Measurements on In (I4/mmm) find a density of 7.29 g/cm³ (tetragonal, calculated from X-ray cell) and a = 3.215, c = 4.932 Å (diffraction). At the DFT-PBEsol level, bct In shows a density ρ of 7.338 g/cc, a lattice parameter along the a axis of 4.016 Å and a c of 3.221 Å.